Calculations on the strontium calcium uranium oxide SrCaU2O8 (No. 10) with DD-r2SCANH yield a calculated largest energy gap near the Fermi level of 3.961 eV and a calculated E_LUMO − E_HOMO of 3.961 eV. Calculations on a Br dopant on a Te site (BrTe) in W2Mo2S7Te (No. 6) (1 in 4) with r2SCAN+D3(BJ) yield a calculated largest energy gap near the Fermi level of 0.814 eV and a calculated E_LUMO − E_HOMO of 0.000 eV. Calculations on a Pt dopant on a Bi site (PtBi) (7-fold site) in triclinic bismuth orthoniobate (25% Pt) with DFT (LDA) yield a calculated largest energy gap near the Fermi level of 1.944 eV and a calculated E_LUMO − E_HOMO of 0.000 eV. As measured, undoped BiNbO4 (P-1) has a band gap of 3.36 eV (powder, diffuse reflectance). With hybrid DFT (HSE06), we obtain for a Ga dopant on a Cd site (GaCd) (site 1 of 2) in magnesium cadmium telluride MgCdTe2 (No. 1) (1 in 8) a calculated largest energy gap near the Fermi level of 1.516 eV, a calculated E_LUMO − E_HOMO of 0.170 eV, a M_tot per cell of 1 μB and a highest spin moment of any atom of 0.243 μB.